DFT results

- Ba6HfO8 [Fm-3m]: evGW0@r2SCAN computed minimum vertical band gap 3.935 eV
- AgCuCdSiS4 [I-4]: MACE-MPA-0 (machine-learned potential) elastic stiffness constant C44 25.32 GPa, Poisson's ratio from the Hill-averaged bulk and shear moduli 0.353, aggregate compressional wave velocity VP 4.489 km s⁻¹, transverse sound velocity vt of the polycrystalline aggregate 2.140 km s⁻¹, Debye temperature from elastic constants 259.1 K
- NbPt3S8 [P-3m1]: BEEF-vdW (remark: doubtful: it relaxed to a cell whose proportions differ from the given one's by over 8%) bulk elastic modulus 28 GPa
- RhPdZnAl [P4mm], uniaxial [110] strain of +1.5%: HSE06 computed E_gap 0.00 eV
- CsAlTe2 [C2]: PET-OMAD-S (machine-learned potential) (remark: doubtful) V/N 43.9 Å³/atom
- Y4GaAs5 [Imm2]: r2SCAN theoretical density 4.237 g cm⁻³, nearest-neighbor distance averaged over all atoms 2.670 Å, unit-cell parameter a 4.370 Å, b lattice parameter 22.66 Å, c-axis lattice parameter 6.332 Å, average of the 4 shortest interatomic distances from the Y site 2.788 Å
- Au2InAg2Sb [P-4m2]: PET-OMAD-S (machine-learned potential) bulk elastic modulus 85 GPa
- In5Ga2P7 [I-4m2]: PBEsol lowest zone-center optical phonon frequency (negative if imaginary) 44.19 cm⁻¹
- aluminium nitride (AlN) [P42/mnm], at a pressure of 12 GPa: LDA computed minimum vertical band gap 4.277 eV; vs experiment: AlN (F-43m): smallest direct gap 5.93 eV (film, spectroscopic ellipsometry)
- KBaSc2O6 [P4/mmm]: PBEsol E_f -2.39 eV per atom
- Ba2Rh2Si3Ge3 [C2], uniaxial [001] strain of -2.25%: BEEF-vdW V/N 20.6 Å³/atom
- ScAlN2 [R-3m], uniaxial [11-20] strain of -1.6%: WC V/N 9.7 Å³/atom
- BAl4As4Sb [I-4m2], +4.5% shear strain between [100] and [001]: PBEsol (remark: without LO-TO splitting) top zone-centre optical mode 554 cm⁻¹
- SrGa4O7 [C2/c], uniaxial [001] strain of -0.8%: MACE-MPA-0+D3(BJ) (machine-learned potential) lowest zone-center optical phonon frequency (negative if imaginary) 67.00 cm⁻¹
- Y3Fe2Hg [P4/mmm]: HISS (remark: not the ground state; doubtful) V/N 24.1 Å³/atom
- SrPtNi [Imma]: vdW-DF3-opt1 DOS near EF (about ±0.2 eV) 0.793 states/eV per atom
- Mg4TiAg [P4/mmm]: r2SCAN+rVV10 DOS near EF (about ±0.2 eV) 0.578 states/eV per atom
- scandium sesquiselenide (Sc2Se3) [R-3]: LDA computed minimum vertical band gap 1.019 eV; vs experiment: Sc2Se3 (Fddd): band gap 2.13 eV
- CaHg2Zn2Se5 [I-4m2]: HSE03 computed minimum vertical band gap 1.252 eV
- chalcopyrite InGaAs2: PBEsol V/N 25.3 Å³/atom
- Ta2WNb [F-43m]: LDA V/N 16.5 Å³/atom
- TaNbP2 [Pmm2], -1.5% (010) biaxial strain: HSE12s computed E_gap 0.00 eV
- Cd3ZnS4 [P-43m], at 1.5 GPa: PBEsol (remark: without LO-TO splitting) top zone-centre optical mode 308 cm⁻¹
- CsNa2Sb [R3m]: MACE-MPA-0 (machine-learned potential) E_f -0.41 eV per atom
- Sc6BiSbPS3 [C2]: PET-OMAD-S (machine-learned potential) E_f -1.52 eV per atom
- Zr2SSe2Te [Pm]: HSE06+D3(BJ) V/N 24.6 Å³/atom
- Fr2K2OBr2 [I4/mmm], on the lattice of Fr2K2OI2: PBE0-1/3 computed minimum vertical band gap 3.462 eV
- BaLa2S4 [Fd-3m]: PBEsol orientationally averaged effective hole mass (harmonic average) 0.982 m_e, Hill-averaged shear modulus GH 8.38 GPa, E_VRH 23.80 GPa, elastic stiffness constant C11 53.71 GPa, elastic stiffness constant C12 47.88 GPa, elastic stiffness constant C44 16.39 GPa
- NbTaW [Imma]: PBEsol E_f 0.08 eV per atom
- V2IrC [R3m]: r2SCAN unit-cell parameter a 2.835 Å, c-axis lattice parameter 19.62 Å, theoretical density 11.16 g cm⁻³, nearest-neighbor distance averaged over all atoms 2.160 Å, shortest bond length from Ir to its first coordination sphere 2.663 Å, longest Ir–X distance (X = first-shell neighbor) 2.835 Å
- Ca4AsSbO [I4mm]: PBEsol V/N 23.8 Å³/atom
- PtPdSe4 [C2/m], +1.5% (100) biaxial strain: rVV10 lowest zone-center optical phonon frequency (negative if imaginary) 81.79 cm⁻¹